Computed values

With HSE06, we obtain for Pd2YLa (Fm-3m) a theoretical band gap of 0.00 eV.
Calculations on γ′-AlNi3 (Pm-3m) (uniaxial ε_[001] = +2%, ε_⊥ = 0) with EAM (force field) yield a minimum optical phonon frequency ω_min at the Γ point (imaginary modes negative) of 206.3 cm-1.
Calculations on SnAl3Co4 (P4/mmm) with PBEsol yield a density of electronic states g(E) within roughly 0.2 eV on either side of the Fermi level of 0.548 states/eV per atom, a VRH shear modulus G of 93.08 GPa, an E_VRH of 239.1 GPa, a single-crystal elastic constant C11 of 308.6 GPa, a single-crystal elastic constant C12 of 109.0 GPa and a single-crystal elastic constant C13 of 138.7 GPa.
With PBEsol, we obtain for BeRbSb (P-6m2) a V/N of 29.0 Å³/atom.
With HISS, we obtain for Zn5NiO6 (C2/m) a hole effective mass (harmonic mean over directions) of 0.900 m₀ and a largest atomic spin magnetic moment of 1.760 μ_B.
With r2SCAN, we obtain for GaIr2Mg (Fm-3m) a V/N of 14.0 Å³/atom.
With r2SCAN, we obtain for NbCsNa2O4 (I-42m) (-1% isotropic strain within the (001) plane) a strain energy of 1.056 meV atom⁻¹ and an average in-plane stress (σ_xx + σ_yy)/2 (tensile > 0) of -0.947 GPa.
With PET-OMat-S (machine-learned potential), we obtain for MgCu2SiTe4 (I-42m) a ΔE_f of -0.28 eV atom⁻¹.
With PET-OMat-S (machine-learned potential), we obtain for Al6CuPdBa2 (R-3m) a VRH shear modulus G of 26.30 GPa, an E_VRH of 69.03 GPa, a single-crystal elastic constant C11 of 107.1 GPa, a single-crystal elastic constant C12 of 51.10 GPa, a single-crystal elastic constant C13 of 31.28 GPa and a single-crystal elastic constant C33 of 111.8 GPa.
Calculations on AuBaGe3 (I4mm) with MACE-MPA-0 (machine-learned potential) yield a minimum optical phonon frequency ω_min at the Γ point (imaginary modes negative) of 68.25 cm-1.
Calculations on Zn2NbTi (P4/mmm) (uniaxial strain ε = -2% along [100]) with SCAN yield a density of electronic states g(E) within roughly 0.2 eV on either side of the Fermi level of 0.610 states/eV per atom and a mean Fermi speed of 4.280 10⁵ m/s.
With SCAN+rVV10, we obtain for CaSrS2 (R-3m) (+1% isotropic strain within the (10-10) plane) a V/N of 25.4 Å³/atom.
Calculations on SnGe (P-3m1) (+0.8% isotropic strain within the (0001) plane) with HSE06 yield a theoretical band gap of 0.00 eV.
Calculations on Pd2HfAl (P4/mmm) with HSEsol yield a theoretical band gap of 0.00 eV. In the lab, Pd2HfAl (L2_1, Fm-3m) shows a band gap of 0 eV (a metal, no gap).
With HSE06+D3(BJ), we obtain for GeBiTe3 (R-3) (uniaxial ε_[1-100] = +4.5%, ε_⊥ = 0) (remark: without LO-TO splitting) a top zone-centre optical mode of 300 cm-1.
With EAM (force field), we obtain for NiMo (P4/nmm) (remark: doubtful: it relaxed to a cell whose proportions differ from the given one's by over 8%) a VRH shear modulus G of 77.31 GPa, an E_VRH of 198.9 GPa, a single-crystal elastic constant C11 of 253.3 GPa, a single-crystal elastic constant C12 of 123.3 GPa, a single-crystal elastic constant C13 of 117.1 GPa and a single-crystal elastic constant C33 of 191.5 GPa.
With PBEsol, we obtain for CuYP (P-62m) a ΔE_f of -0.87 eV atom⁻¹.
With PET-OMat-S (machine-learned potential), we obtain for Ru2Ni (P-3m1) a K_0 of 247 GPa.
Calculations on NbGaSr2O6 (Fm-3m) with optB88-vdW yield a theoretical minimum direct band gap of 3.239 eV. When NbGaSr2O6 (I4/m) is measured, the band gap is 3.8 eV (powder, diffuse reflectance).
Calculations on PdV (Pmma) with r2SCAN yield a density of electronic states g(E) within roughly 0.2 eV on either side of the Fermi level of 1.183 states/eV per atom and a mean Fermi speed of 2.914 10⁵ m/s.
With PET-OMat-S (machine-learned potential), we obtain for HgMgCd4Se5Te (Cm) a K_0 of 42 GPa.
Calculations on TaCa2O4 (I4/mmm) (at 2 GPa) with PBEsol (remark: without LO-TO splitting) yield a top zone-centre optical mode of 714 cm-1.
Calculations on V2CPb (P63/mmc) with HISS yield a K_0 of 143 GPa.
With PBEsol, we obtain for MgIn3Sc4Ni2 (Amm2) a K_0 of 73 GPa.
Calculations on TaLiN2 (I-42d) with HSE06 yield a K_0 of 80 GPa.
Calculations on RbBrF2 (R-3m) with vdW-DF-cx yield a ΔE_f of -2.16 eV atom⁻¹.
With PET-MAD-S 1.6 (machine-learned potential), we obtain for KAlS2 (C2) a ΔE_f of -1.51 eV atom⁻¹.
Calculations on VMo2C2 (R-3m) with PET-OMat-S (machine-learned potential) yield a V/N of 11.1 Å³/atom.
With r2SCAN+D3(BJ)-ATM, we obtain for CdLiNaI4 (P2/m) a highest Γ-point phonon frequency of the simulation cell of 228.2 cm-1.
With r2SCAN+rVV10, we obtain for PdO2 (P-3m1) a V/N of 11.1 Å³/atom.
With LDA, we obtain for ZnNiSb (F-43m) a ΔE_f of -0.19 eV atom⁻¹.
With PET-OMat-S (machine-learned potential), we obtain for AlFe2Ge (P4/mmm) a V/N of 11.7 Å³/atom.